DFT results

Compound	Symmetry	System	Theory	Remark	Work function φ [eV]	experimental value
MgO	Pm-3n	(001) surface, 3.8 Å film	PBE	-	3.99	MgO (Fm-3m): work function = 3.5 eV (catalyst support, listed as n-type)
AgCuAl2	Pmmm	(110) surface, 4.1 Å film	LDA	-	4.43	-
Ni1 Pt1	-	thin (100)-oriented layer, ~9 Å thick ({111} of the parent cubic lattice), outermost Pt replaced by Pd	PBE	-	5.04	-
Se1 Te1 Zr1	P3m1	2D sheet, 1 layer thick	PBE+D3(BJ)	doubtful	4.87	-
Ge2 La1 Ni2(100) surface	I4/mmm	6.2 Å thick film	r2SCAN	-	3.84	-
TiP-type HfAs(11$\bar{2}$0) surface	-	5.6 Å thick film	PBEsol	-	4.16	-
Nb	Im-3m	(110) surface, 6.9 Å film	optB86b-vdW	-	4.78	work function = 4.63 eV ((110) face)
In1 N6 Sc5(100) surface	C2/m	4.8 Å thick film	PBE	-	3.48	-
TiGeSi	C2/c	(001) surface, 6.5 Å film	LDA	-	4.08	-
fcc Li(001) surface	-	12.9 Å thick film	PBEsol	-	3.22	Li (Im-3m): work function = 2.9 eV
Ni1 Si1	-	thin (001)-oriented layer, thickness ≈ 9 Å, Pt substituted for the outermost Ni	r2SCAN	-	4.93	-
Si4 Ta1 W1(010) surface	Cmmm	12.0 Å thick film	PBE	-	4.40	-
Mn1 Si1 Y1(100) surface	P4/nmm	5.8 Å thick film	PBEsol	-	3.36	-
Fe2 O5 Sr3(010) surface	Immm	5.7 Å thick film	r2SCAN	-	2.27	-
C5 Ge1(11$\bar{2}$0) surface	P3m1	5.5 Å thick film	PBEsol	-	4.83	-
CoPdSi2	P21	(100) surface, 9.2 Å film	PBEsol	-	4.68	-
TaSe2	-	Sb substituting for Ta in a sheet, 25% Sb	revPBE	doubtful	5.45	-
Ge1 Pd2 Si1(010) surface	Pmc2$_1$	18.5 Å thick film	BLYP	-	3.90	-
Si2 Ti1	-	thin (001)-oriented layer, thickness ≈ 7 Å, Sn substituted for the outermost Si	PBE	-	4.05	-
InGa2P2As	Imm2	(010) surface, 6.0 Å film	PBEsol	-	5.00	-
CuPt-type Ga$_2$AsSb(11$\bar{2}$0) surface	-	6.3 Å thick film	LDA	-	4.99	-
β-SbO$_2$(001) surface	-	3.9 Å thick film	WC	-	5.88	-
Au1 Hf2(110) surface	I4/mmm	9.1 Å thick film	PBEsol	-	3.94	-
Ta4WC5	Immm	(010) surface, 6.6 Å film	PBEsol	-	3.64	-
D019 WIr$_3$(0001) surface	-	4.4 Å thick film	rev-vdW-DF2	-	5.53	-
ZrAs2	Pnma	(001) surface, 18.0 Å film	PBE	-	4.17	-
tetragonal WSi$_2$(110) surface	-	15.9 Å thick film	r2SCAN+SOC	-	4.22	WSi2 (I4/mmm): work function = 4.62 eV
Mo1 N1 W1(100) surface	I$\bar{4}$m2	6.3 Å thick film	PBEsol	-	4.10	-
hexagonal close-packed Zn(0001) surface	-	20.9 Å thick film	PBEsol	-	4.28	work function = 4.4 eV (single crystal, (0001) face, photoemission)
Ge1 Sb2 Se2 Te2	-	neutral antisite Ge on the Se sublattice (next to 3 Sb) in a sheet, 28-atom supercell	PBE	doubtful	5.62	-
Co1 Fe2 Pt1(110) surface	Pmmm	8.5 Å thick film	rSCAN	-	4.94	-
TaIrSi	Pnma	(010) surface, 5.7 Å film	r2SCAN	-	4.74	-